Computed values

r2SCAN+D3(BJ) gives a neutral S vacancy (site 2 of 5) in Sn₄PtS₁₀ in P3̄m1, no. 164 (45-atom cell) an average outward displacement of the defect's nearest neighbors of 0.044 Å and a largest atomic shift in the host crystal of 0.669 Å.
MACE-MPA-0 (machine-learned potential) gives a neutral Pd-on-Au antisite (site 2 of 2) in PdAu₆Sn in P6̄m2, no. 187 (24-atom cell, from the pure elements) an E_form of -0.40 eV.
DFT (PBEsol) predicts that Ca₂LaInSe₃S in Pm, no. 6 has a transverse acoustic velocity vT in polycrystalline form of 2.220 km/s and a Debye temperature from elastic constants of 247.0 K.
MACE-MPA-0 (machine-learned potential) gives SrCaMg₄As₂P₂ in Cmmm, no. 65 a heat of formation of -0.77 eV/atom.
SCAN+rVV10 gives a neutral Ni-on-Ir antisite (next to 12 Ir) in Ir₃Ni in P4/mmm, no. 123 (32-atom cell, Ir-rich) (remark: doubtful: it includes the strain energy of another functional's geometry) an E_form of 0.26 eV.
vdW-DF-cx gives a neutral N-on-B antisite in Ga₃BN₂As₂ in Cm, no. 8 (32-atom cell, from the pure elements) (remark: doubtful: it includes the strain energy of another functional's geometry) an E_form of 3.29 eV.
HSE06 hybrid DFT predicts that the (010) surface of CaRh2B2 in Fddd (4.6 Å film) has a calculated energy gap of 0.00 eV.
r2SCAN meta-GGA gives a sheet of HfZrTi2Se8 a calculated energy gap of 0.26 eV.
DFT (PBEsol) predicts that Hg-site Cd in HgCrF₆ in R3̄, no. 148 (1 in 4) has an average DOS within approximately ±0.4 eV of the Fermi level of 0.491 states/eV per atom, a spin polarization P close to the Fermi level of 100 %, a total spin magnetic moment of the cell of 8 μB and a maximum spin magnetic moment on a single atom of 1.697 μB.
PET-OMAD-S (machine-learned potential) predicts that a (0001) slab of BaSn₃ in P6₃/mmc, no. 194 (10.8 Å film) has a γ_surf of 0.36 J m⁻².
r2SCAN meta-GGA predicts that Ag-site In (6-fold site) in Ca₃Ag₈ in Im3̄m, no. 229 (1 in 32) has a lattice parameter a of 9.939 Å, a mean dopant–neighbour distance over the 6 closest atoms of 2.795 Å and an atomic volume change ΔΩ/Ω0 of 0.464 %.
HSE06 hybrid DFT gives WCrB₂ in I4₁md, no. 109 an average DOS within approximately ±0.4 eV of the Fermi level of 0.311 states/eV per atom.
HISS predicts that O substituting for N in MoN in Pm-3m (1 in 12) has an average DOS within approximately ±0.4 eV of the Fermi level of 0.235 states/eV per atom.
PBEsol+DMFT predicts that FeCo6P4 in P-6m2 (remark: not the ground state) has a max. long-lived d moment (PM state) of 2.352 μB and a max. instantaneous d moment of 2.589 μB.
r2SCAN+SOC predicts that a neutral Nb-on-Ti antisite in TiHf4NbC6 in P3m1 (48-atom cell) has an average DOS within approximately ±0.4 eV of the Fermi level of 0.192 states/eV per atom.
MACE-MPA-0 (machine-learned potential) gives Ti₆Ga₂O in Fm3̄m, no. 225 (remark: without LO-TO splitting) a highest phonon wavenumber at q = 0 (without LO–TO splitting) of 439 1/cm.
DFT (PBEsol) gives a (110)-cut slab of TaNbSi (about 9 Å thick ({112} on the underlying tetragonal axes), with Zr for the outermost Ta) a work function φ of 3.56 eV.
r2SCAN+rVV10 gives the (100) surface of Mg2Cd3Se2Te3 in Imm2 (6.7 Å film) (remark: doubtful: the cells may differ in a second way, such as a distortion that only some of them made, so their differences needn't come from the stated change) an E_vac − E_VBM of 5.62 eV.
MS-PBEl predicts that a neutral La vacancy in Li₂LaBiSe₄ in P2/m, no. 10 (32-atom cell) (remark: doubtful: the moment doesn't fit the electron count, so bands are partly filled on this k-mesh) has a total spin magnetic moment of the cell of 1.163 μB and a maximum spin magnetic moment on a single atom of 0.154 μB.
DFT (PBEsol) gives Ga₆AlBN₄As₄ in P1, no. 1 (remark: doubtful: it relaxed to a cell whose proportions differ from the given one's by over 8%) a heat of formation of -0.20 eV/atom.
r2SCAN meta-GGA gives Nb-site Ti in TaNbWCo₉ in C2, no. 5 (1 in 4) an average DOS within approximately ±0.4 eV of the Fermi level of 0.770 states/eV per atom.
PBEsol+DMFT predicts that Ir-site Ru in Ti₂IrAl₃ in P6₃/mmc, no. 194 (1 in 6) has a max. long-lived d moment (PM state) of 0.427 μB and a max. instantaneous d moment of 1.666 μB.
DFT (PBEsol) gives a neutral Ir-on-In antisite in La₃IrIn₃Sn₂ in P31m, no. 157 (27-atom cell, from the pure elements) an E_form of 1.09 eV.
HISS gives Ni-site Cr in Ni₂GeO₄ in Fd3̄m, no. 227 (1 in 8) a calculated gap between the highest occupied and lowest unoccupied levels of 0.292 eV, a total spin magnetic moment of the cell of 18 μB and a maximum spin magnetic moment on a single atom of 3.288 μB.
MACE-MPA-0 (machine-learned potential) gives Pt₂PdCu₃ in P4/mmm, no. 123 a lowest zone-center optical phonon frequency (negative if imaginary) of 65.69 1/cm.
r2SCAN+rVV10 predicts that vanadium-site Mn (site 4 of 4) in HfV₈Mo₃ in P3m1, no. 156 (1 in 24) has a ΔE_sub of -0.04 eV.
optB88-vdW predicts that a (001) slab of ZrB₁₂ in Fm3̄m, no. 225 (7.4 Å film) has a calculated energy gap of 0.00 eV. In the lab, bulk ZrB12 (Fm-3m) shows a band gap of 0 eV (a metal, no gap).
HSE06 hybrid DFT gives a two-dimensional structure of ZnBi₂F₁₂ an EA of 7.77 eV.
EAM (force field) predicts that Co2Cu4AgAl in Pmm2 has a cell volume per atom of 13.1 Å³/atom.
vdW-DF-C09 predicts that Rb₂MgCdF₆ in P4/mmm, no. 123 has a calculated maximum bandgap in the neighbourhood of the Fermi energy of 4.572 eV and a calculated gap between the highest occupied and lowest unoccupied levels of 4.572 eV.
DFT (PBEsol) gives Ge-site Au in PdNiGe in P4/nmm, no. 129 (1 in 8) an average DOS within approximately ±0.4 eV of the Fermi level of 0.401 states/eV per atom.
SCAN+rVV10 predicts that a (100) slab of Cd₅S₂Se₃ in I4̄m2, no. 119 (8.5 Å film) (remark: doubtful: it includes the strain energy of another functional's geometry) has a γ_surf of 0.47 J m⁻².